{"compound": "Ca3Ga2As2S2", "space_group": "R-3m", "method": "DFT (r2SCAN)", "shear modulus [GPa]": 44, "Young's modulus [GPa]": 106}
{"compound": "TlGd2CuO4", "space_group": "P-3m1", "method": "r²SCAN+U+rVV10", "average volume per atom [Å^3/atom]": 16.5}
{"compound": "CoNi3As4", "space_group": "Pmma", "method": "DFT (r2SCAN)", "largest local moment [μB]": 0.37, "magnetization [T]": 0.00, "magnitude of the spin polarization at the Fermi level [%]": 0.00, "energy change from FM to the most stable non-FM ordering [meV per magnetic atom]": -6}
{"compound": "RbMg2BiTe", "space_group": "Pnma", "method": "HSE06+D3", "total magnetic moment per atom [μB/atom]": 0.00}
{"compound": "Pd3Hg", "space_group": "P63/mmc", "method": "DFT (r2SCAN)", "shear modulus [GPa]": 27, "Young's modulus [GPa]": 77}
{"compound": "PbMg(BO3)2", "space_group": "R-3", "method": "hybrid DFT (HSE06)", "calculated direct band gap [eV]": 3.84, "calculated band gap including spin-orbit coupling [eV]": 3.60}
{"compound": "Mn2Ni3Si (11-20)", "space_group": "P6_3/mmc", "method": "DFT (r2SCAN)", "E_surf [J m⁻²]": 2.26}
{"compound": "Nb2CTeSe", "space_group": "P3m1", "system": "treated as non-magnetic", "method": "r²SCAN+rVV10", "average volume per atom [Å^3/atom]": 18.5}
{"compound": "Zr20Ge16O", "space_group": "C2/m", "system": "treated as non-magnetic", "method": "DFT (r2SCAN)", "average volume per atom [Å^3/atom]": 18.8}
{"compound": "niobium(V) oxide (Nb2O5)", "space_group": "P4_12_12", "system": "(101) face, on: cation", "method": "DFT (r2SCAN)", "energy change upon H2O adsorption on a metal or metalloid ion [eV]": -1.14, "energy change upon NH3 adsorption on a metal or metalloid ion [eV]": -1.45, "E_ads(H2O) − E_ads(NH3) on a metal or metalloid ion [eV]": 0.31}
{"compound": "KGaP2 (001)", "space_group": "P2_12_12_1", "method": "DFT (r2SCAN)", "E_surf [J m⁻²]": 0.25}
{"compound": "PtGeSbS4Cl3", "space_group": "P-1", "system": "Ga on Ge's site", "method": "the study of a defect (r²SCAN+rVV10, along one configuration coordinate)", "acceptor emission bandwidth at RT [eV]": 0.39, "HR factor of the defect": 18.1}
{"compound": "Sr2FeScO5", "space_group": "Pmc2_1", "method": "r²SCAN+U", "total magnetic moment per atom [μB/atom]": 0.00}
{"compound": "Li4MgN2", "space_group": "P6_3mc", "method": "hybrid DFT (HSE06)", "calculated direct band gap [eV]": 3.56}
{"compound": "CaBe8N6", "space_group": "C2/m", "method": "DFT (r2SCAN)", "ρ_calc [g/cm^3]": 2.92, "energy of cohesion [eV/atom]": 5.26}
{"compound": "Ni2GeRe2TeO14", "space_group": "P-31c", "method": "r²SCAN+U+rVV10", "shear modulus [GPa]": 41, "Young's modulus [GPa]": 102}
{"compound": "Ta2ZnN", "space_group": "P-3m1", "method": "DFT (r2SCAN)", "total magnetic moment per atom [μB/atom]": 0.00}
{"compound": "LaCoSi", "space_group": "P4/nmm", "method": "DFT (r2SCAN)", "largest local moment [μB]": 0.84, "magnetization [T]": 0.00, "magnitude of the spin polarization at the Fermi level [%]": 0.00, "energy change from FM to the most stable non-FM ordering [meV per magnetic atom]": -4}
{"compound": "BaUSiO6", "space_group": "P4_2/m", "method": "hybrid DFT (HSE06)", "calculated band gap [eV]": 4.03}
{"compound": "Ta4ReC4", "space_group": "I4/m", "method": "DFT (r2SCAN)", "total magnetic moment per atom [μB/atom]": 0.00}
{"compound": "Rb2Zn2ThSeS4", "space_group": "C2/m", "method": "DFT (r2SCAN)", "shear modulus [GPa]": 16, "Young's modulus [GPa]": 39}
{"compound": "GdAl7Nb8O32", "space_group": "Pm", "method": "DFT (r2SCAN)", "remark": "the magnetic order is undecided", "total magnetic moment per atom [μB/atom]": 0.15}
{"compound": "BiSb2O6", "space_group": "C2/c", "method": "DFT (r2SCAN)", "shear modulus [GPa]": 67, "Young's modulus [GPa]": 165}
{"compound": "Mg14Rh6IrCu21", "space_group": "R-3", "method": "DFT (r2SCAN)", "total magnetic moment per atom [μB/atom]": 0.00}
{"compound": "spinel tricobalt tetroxide", "method": "hybrid DFT (HSE06)", "formation energy per atom [eV/atom]": -1.46, "experiment": "formation enthalpy = -854 kJ/mol (298 K)"}
{"compound": "CsCl-type LuIr", "method": "r²SCAN, from the Fermi surface", "average plasma frequency [eV]": 3.94}
{"compound": "Cs2K2Ge4Ta2O15", "space_group": "C2", "method": "DFT (r2SCAN)", "ρ_calc [g/cm^3]": 4.87, "ΔE vs. competing phases [meV atom⁻¹]": 43, "energy of cohesion [eV/atom]": 5.36}
{"compound": "BaMn3Co8Si3P2", "space_group": "P4/mmm", "method": "DFT (r2SCAN)", "compression modulus [GPa]": 132}
{"compound": "Rb2Y3BO4N2", "space_group": "R-3m", "method": "PBEsol ΔSCF, scaled to measurement", "estimated E_abs (Ce³⁺, lowest 4f→5d) [eV]": 2.39}
{"compound": "Hg26O25(O3)", "space_group": "C2", "method": "hybrid DFT (HSE06)", "average volume per atom [Å^3/atom]": 18.4}
{"compound": "cadmium metagermanate perovskite", "method": "DFT (r2SCAN)", "compression modulus [GPa]": 216}
{"compound": "HgSc2Hf2N3", "space_group": "P6_3/mmc", "method": "DFT (LDA)", "ρ_calc [g/cm^3]": 10.76, "ΔE vs. competing phases [meV atom⁻¹]": 67, "electronic DOS g(EF) [per eV per atom]": 0.52}